Simulation summary

crystal & symmetry & case & lab value & functional & remark & result \\
\hline
ScNbO4 & P-4m2, no. 115 & in the YNbO4 lattice & unstrained ScNbO4 (monoclinic wolframite-type, P2/c): band gap = 4.8 eV (powder, UV-vis diffuse reflectance) & DFT-PBE & - & theoretical minimum direct band gap 1.906 eV \\
In3GaP4 & Pmm2 & +1.5% biaxial strain in the (001) plane & - & PET-MAD-S 1.6 (machine-learned potential) & - & strain energy Es 3.072 meV per atom; mean biaxial stress (tension positive) 1.335 GPa \\
Sb2Se2Te & R-3m, no. 166 & - & - & MACE-MPA-0+D3(BJ) (machine-learned potential) & without LO-TO splitting & highest phonon wavenumber at q = 0 (without LO–TO splitting) 199 1/cm \\
tetradymite-type Sb2SeTe2 & - & +1.6% biaxial strain parallel to (0001) & - & PBE+D3(BJ) & - & lowest zone-center optical phonon frequency (negative if imaginary) 49.08 1/cm \\